SrMg6Zn4 intermetallic in P-6m2, no. 187, Pb-for-Mg substitution (PbMg) (12-fold site), 1 in every 18 substituted
functional: DFT-HSE06
near-Fermi-level density of states (DOS, window half-width ≈ 0.4 eV): 0.322 states/eV per atom

BaRh2Zn intermetallic in R-3m, no. 166
functional: DFT-r2SCAN
formation enthalpy: -0.4 eV per atom

CdCu2O3 (cadmium copper oxide) in P2/m, no. 10
functional: DFT-r2SCAN
a: 3.879 angstrom
unit cell dimension b: 3.167 angstrom
c-axis length: 6.019 angstrom
mass density: 6.821 g/cm³
average distance from each atom to its closest neighbor: 1.995 angstrom
average bond length from Cd to its 8 closest atoms: 2.485 angstrom

Rh2O3(II)-type ferric oxide(100) slab, slab thickness = 6.9 Å
functional: DFT-HSE06
highest spin moment of any atom: 4.158 μ_B

CsKO2 in C2/c, Ba substituting for K, 1 in 8
functional: DFT-r2SCAN
a: 7.256 angstrom
unit cell dimension b: 7.623 angstrom
c-axis length: 7.027 angstrom
avg. dopant–NN distance (4 neighbors): 2.629 angstrom
relative change in mean atomic volume: 5.003 %

Hf2PtSe4Te2, neutral Te-on-Se antisite (site 2 of 4) in a sheet, 27-atom cell
functional: DFT-HSE06
EA: 4.4 eV

Zr8N2O3(110) slab in C2/m, no. 12, slab thickness = 5.5 Å
functional: DFT-HSE06
near-Fermi-level density of states (DOS, window half-width ≈ 0.2 eV): 0.538 states/eV per atom

ZnSO4 in Pnma, As substituting for O (site 2 of 3), 6.25% As
functional: mBJ
net spin magnetization integrated over the cell: 1 μ_B
highest spin moment of any atom: 0.508 μ_B

BaAu2GaAl intermetallic in Cmme, no. 67
functional: DFT (LDA)
near-Fermi-level density of states (DOS, window half-width ≈ 0.4 eV): 0.552 states/eV per atom

CaAu2GaGe (calcium gold gallium germanide) in P4/nmm, no. 129, (100) facet, slab thickness = 8.6 Å
functional: WC
remark: doubtful: it includes the strain energy of another functional's geometry
surface energy per unit area: 1.0 J m-2

aluminum arsenate in Cmmm, no. 65
functional: DFT-HSE06
calculated minimum vertical band gap: 3.558 eV
harmonic mean of the directional hole effective masses: 1.255 m_e

RbSrCl3 (rubidium strontium chloride) in Pnma, no. 62
functional: SOGGA
remark: doubtful
harmonic mean of the directional hole effective masses: 1.628 m_e

Cd4Zn2Se3STe2 in Cm, no. 8
functional: MACE-MPA-0 (machine-learned potential)
vt (polycrystal): 1.648 km s⁻¹
ΘD (elastic): 178.2 K

BaIrGa2 intermetallic in R-3m, no. 166, (11-20) facet, slab thickness = 6.4 Å
functional: HSE12
remark: doubtful: it includes the strain energy of another functional's geometry
surface energy per unit area: 1.0 J m-2

ScMnSi in P4/nmm
functional: MACE-MPA-0 (machine-learned potential)
B0: 100 GPa

MgLa3Pt2AuIn2(110) slab in Amm2, no. 38, slab thickness = 8.0 Å
functional: DFT-r2SCAN
work function Φ: 3.1 eV

Pt2SnGeSe2 in P21
functional: DFT-r2SCAN
harmonic mean of the directional hole effective masses: 0.305 m_e
mixing enthalpy with respect to Pca21 PtSnSe and Pca21 PtGeSe: 21.46 meV/atom

MgV4S8 in F-43m, P substituting for S (4-fold site), 1 in 32
functional: optPBE-vdW
net spin magnetization integrated over the cell: 22.97 μ_B
highest spin moment of any atom: 1.457 μ_B

LaIrPdGa2 in P4/nmm
functional: DFT-PBEsol
volume per atom: 19 Å³ per atom

KRbCd2Ir2Cl12 in C2
functional: DFT-HSE06
mixing enthalpy with respect to P312 RbCdIrCl6 and P312 KCdIrCl6: 1.190 meV/atom

tetragonal YNbO4 in I41/a, (001) surface, 13.6 Å film
functional: DFT-r2SCAN
surface energy per unit area: 1.0 J m-2

MnPd6Bi intermetallic in P4/mmm, no. 123
functional: DFT-PBEsol
volume per atom: 16 Å³ per atom

Sr2CaI6 (strontium calcium iodide) in C2/m, no. 12, sheet, 2L
functional: HSE06+D3
calculated electronic band gap: 5.0 eV

mercury sulfide(100) slab in Pmn2_1, no. 31, slab thickness = 9.6 Å
functional: DFT-HSE06
EA: 5.0 eV

Rh3Ni intermetallic in Fmmm, no. 69
functional: DFT-r2SCAN
a: 5.284 angstrom
unit cell dimension b: 5.286 angstrom
c-axis length: 7.487 angstrom
mass density: 11.67 g/cm³
average distance from each atom to its closest neighbor: 2.642 angstrom
average bond length from Ni to its 12 closest atoms: 2.644 angstrom

B20 RuGe in P213, Os substituting for Ru, 1 in 16
functional: DFT-HSE06
calculated largest Eg near the Fermi energy: 0.628 eV
calculated ε(lowest unoccupied) − ε(highest occupied): 0.628 eV
measured: undoped RuGe (B20 cubic, P213): band gap 0.15 eV (ceramic, electrical resistivity)

Ag5Al intermetallic in P4/mmm, no. 123
functional: DFT-r2SCAN
near-Fermi-level density of states (DOS, window half-width ≈ 0.4 eV): 0.270 states/eV per atom

CoPtNi2 intermetallic in P4mm, no. 99
functional: DFT-r2SCAN
near-Fermi-level density of states (DOS, window half-width ≈ 0.2 eV): 1.082 states/eV per atom
average band velocity magnitude at EF: 3.271 10⁵ m/s
spin polarization near the Fermi level: -70.34 %
highest spin moment of any atom: 1.985 μ_B

TaNi5 intermetallic in C2/m, no. 12, (110) facet, slab thickness = 12.8 Å
functional: DFT-HSE06
work function Φ: 4.7 eV

Fe2NiAl3 intermetallic in P4/mmm, no. 123, Pb-for-Al substitution (PbAl) (next to 6 Al and 8 Fe), 1 in every 12 substituted
functional: DFT-PBEsol
remark: doubtful
net spin magnetization integrated over the cell: 1.695 μ_B

Ti2W in I4/mmm
functional: DFT (LDA)
remark: doubtful: it includes the strain energy of another functional's geometry
formation enthalpy: 0.0 eV per atom

Cu2SiTe4 in P-42m, Ag substituting for Cu, 1 in 8
functional: DFT-r2SCAN
near-Fermi-level density of states (DOS, window half-width ≈ 0.4 eV): 0.652 states/eV per atom